Computed values

* Li2HfF6 (lithium hexafluorohafnate) (P312): DFT (r2SCAN) density 5.024 g/cc, avg. NN distance rNN 2.006 Å, unit-cell parameter a 5.107 Å, unit-cell parameter c 4.484 Å, average distance from the Hf site to its 6 nearest neighbors 1.993 Å
* Au6Sn5 (C2/c): DFT (PBEsol) density 12.14 g/cc, avg. NN distance rNN 2.776 Å, unit-cell parameter a 11.96 Å, unit cell dimension b 7.705 Å, unit-cell parameter c 10.67 Å, conventional unit-cell parameter β 98.86 °
* CdCoSc3 (P6_3/mmc): DFT (r2SCAN) density 4.849 g/cc, avg. NN distance rNN 2.614 Å, unit-cell parameter a 6.869 Å, unit-cell parameter c 5.132 Å, average distance from the Cd site to its 12 nearest neighbors 3.300 Å
* MgSr2Te3 (P-3m1), P-3m1-ordered, unlike-pair fraction 17%: hybrid DFT (HSE06) density 4.819 g/cc, avg. NN distance rNN 3.197 Å, unit-cell parameter a 4.543 Å, unit-cell parameter c 22.46 Å
* C10H12Sb2O4 (P-1): r2SCAN+D3(BJ) density 2.227 g/cc, avg. NN distance rNN 1.277 Å, unit-cell parameter a 5.832 Å, unit cell dimension b 6.082 Å, unit-cell parameter c 9.738 Å, average distance from the Sb site to its 2 nearest neighbors 1.708 Å
* VNbCaO6 (P-1), P-1-ordered, unlike-pair fraction 67%: DFT (r2SCAN) density 3.974 g/cc, avg. NN distance rNN 1.841 Å, unit-cell parameter a 5.174 Å, unit cell dimension b 7.034 Å, unit-cell parameter c 7.369 Å
* Mo3SnSSe7 (Pm): r2SCAN+D3(BJ) density 6.348 g/cc, avg. NN distance rNN 2.525 Å, unit-cell parameter a 6.074 Å, unit cell dimension b 3.350 Å, unit-cell parameter c 12.75 Å, conventional unit-cell parameter β 90.00 °
* Rh2TiGe (Fm-3m): DFT (r2SCAN) density 9.522 g/cc, avg. NN distance rNN 2.644 Å, unit-cell parameter a 6.106 Å, average distance from the Ti site to its 8 nearest neighbors 2.644 Å
* TaSc2N3O (Immm): DFT (r2SCAN) density 6.198 g/cc, avg. NN distance rNN 1.943 Å, unit-cell parameter a 3.849 Å, unit cell dimension b 3.974 Å, unit-cell parameter c 11.52 Å, average distance from the Sc site to its first coordination shell 1.941 Å
* Ta8V (I4/mmm): DFT (PBEsol) density 16.08 g/cc, avg. NN distance rNN 2.782 Å, unit-cell parameter a 9.755 Å, unit-cell parameter c 3.253 Å, average distance from the Ta site to its first coordination shell 2.936 Å
* rhombohedral lanthanum gallate: DFT (PBEsol) density 7.282 g/cc, avg. NN distance rNN 2.060 Å, unit-cell parameter a 5.526 Å, unit-cell parameter c 13.28 Å, average distance from the Ga site to its 6 nearest neighbors 1.975 Å [measured: a = 5.543, c = 13.433 Å (diffraction); LaGaO3 (perovskite, Pnma): density = 7.208 g/cm³ (from unit-cell volume)]
* C10H24P2O4 (C2/m): rVV10 density 1.208 g/cc, avg. NN distance rNN 1.213 Å, unit-cell parameter a 12.27 Å, unit cell dimension b 8.614 Å, unit-cell parameter c 8.015 Å, conventional unit-cell parameter β 118.8 °